We ran HSE06 on ordered Ba0.5Ca0.5HN [I41md, No. 109] (remark: doubtful: it includes the strain energy of another functional's geometry) and found that its energy of mixing from BaHN and CaHN in the I4mm structure is 62.87 meV/atom.

Measurements on unstrained BiFeO3 (rhombohedrally distorted perovskite, R3c) find an ordered moment of 4.11 μB (single crystal, for Fe). When rhombohedral BiFeO3 (ε_biax = +2% in the (10-10) plane) is calculated with AM05, the largest spin moment on one atom is 3.658 μB.

When intermetallic TaMoPt4 [Pmmm, No. 47] is calculated with r²SCAN+SOC, the energy of formation is -0.57 eV per atom.

When yttrium indium sulfide (YInS2) [P63/mmc, No. 194] is calculated with HSE06, the calculated band gap is 1.49 eV.